Computed values

BLYP gives C1b MnPtSb(110) (film thickness 6.6 Å) a work function of 4.05 eV.
PBE predicts that Fe_Mg⁰ in MgFeO2 [R-3m] (cell size N_atoms = 28) has a density of states within about 0.4 eV of the Fermi level of 0.364 states/eV per atom, a spin polarisation near the Fermi level of -97.04 %, a net spin moment of the cell of 32 μB and a largest spin moment on one atom of 3.716 μB.
LDA predicts that Pt4Ag4Mg3Pb [Pmm2] has a density of 11.66 g/cm³, a mean distance to the nearest neighbour of 2.735 Å, a lattice constant a of 5.195 Å, a lattice constant b of 5.475 Å, a lattice constant c of 7.469 Å and a mean distance from Pb to its 16 nearest neighbours of 3.189 Å.
SevenNet-0 (machine-learned potential) predicts that the (11-20) surface of Sn2SeTe [R-3m] (8.7 Å film) has a surface energy of 0.17 J/m².
HSEsol predicts that a (11-20) slab of RbSbF6 (rubidium hexafluoroantimonate) [R-3] (film thickness 3.9 Å) has an ionization potential of 11.29 eV.
HSE06+D3(BJ) predicts that Al2NP(11-20) [P3m1] (film thickness 6.9 Å) has an electron affinity of 3.37 eV.
PBEsol gives the (10-10) surface of IrCo3Ru2 [P-3m1] (4.5 Å film) a density of states within about 0.2 eV of the Fermi level of 1.433 states/eV per atom, a spin polarisation near the Fermi level of -22.53 % and a largest spin moment on one atom of 1.756 μB.
SevenNet-0 (machine-learned potential) gives Sb_Se in Se (selenium) [P3_121] (-1% biaxial strain in the (0001) plane, 1/27 doping) (remark: doubtful: it relaxed to a cell whose proportions differ from the given one's by over 8%) a substitution energy of -0.52 eV.
BLYP gives a (100) slab of NiPt (approximately 9 Å thick, {111} in cubic notation, with ruthenium replacing the outermost platinum) a work function of 4.56 eV.
rev-vdW-DF2 predicts that AlSe (aluminum monoselenide) [C2/m] has a mean electron effective mass of 0.42 electron masses.
PBE+D3(BJ) gives a 2D form of Sn3S2Se4 [C2/m] (layer count 1) a calculated smallest direct gap of 0.872 eV.
rev-vdW-DF2 gives Si3Ge [P3m1] a volume of 21.1 Å³ per atom.
PBEsol gives Ge_Sn⁰ in Li2CdSnGe2 [R3m] (24-atom simulation cell, with respect to the elemental phases) a formation energy of 0.34 eV.
PBE gives the (10-10) surface of MgZnSe2 [P63mc] (7.2 Å film) an electron affinity of 4.07 eV.
PBEsol+D3 predicts that cuprite dicopper oxide(111) (film thickness 5.0 Å) has an ionization potential of 5.35 eV. When it is measured, the ionisation energy is 5.78 eV ((111) face, 90 K, 6 eV laser photoemission).
PBE gives the (10-10) surface of HfN [P63/mmc] (10.9 Å film) a calculated band gap of 0.00 eV. In experiments on bulk HfN (Fm-3m), the band gap is 0 eV (a metal, no gap).
PBE gives HfZr2N3 [Immm] (remark: doubtful: it includes the strain energy of another functional's geometry) a formation energy of -1.83 eV per atom.
PET-OMat-S+D3(BJ) (machine-learned potential) gives the (11-20) surface of RbKCl2 [R-3m] (11.3 Å film) a surface energy of 0.34 J/m².
r²SCAN gives SrSnP [P4/nmm] a lattice constant a of 4.380 Å and a lattice constant c of 8.983 Å. In experiments on it, a = 4.345, c = 8.942 Å (NbCrN type).
PBEsol predicts that Cu2AlInW4O16 [C2] has a mean electron effective mass of 1.61 electron masses.
PBEsol gives a 2D form of WSeS (tungsten sulfoselenide) a mean distance to the nearest neighbour of 2.439 Å, a height between the outermost atoms of 3.450 Å, a lattice constant a of 5.551 Å, a mean distance from Se to its 3 nearest neighbours of 2.529 Å and a mean distance from S to its 3 nearest neighbours of 2.396 Å.
HSE06@PBE predicts that SnSi4C5 [R3m] has a calculated widest gap near the Fermi level of 1.621 eV and a calculated gap between filled and empty levels of 1.621 eV.
PBE gives Ga5AlN6 [R3] a lattice constant a of 5.547 Å and a lattice constant c of 15.63 Å.
r²SCAN predicts that a (110) slab of LaC2 (lanthanum dicarbide) (t ≈ 14 Å, outermost La atoms replaced with Sr) has a density of states within about 0.2 eV of the Fermi level of 0.220 states/eV per atom.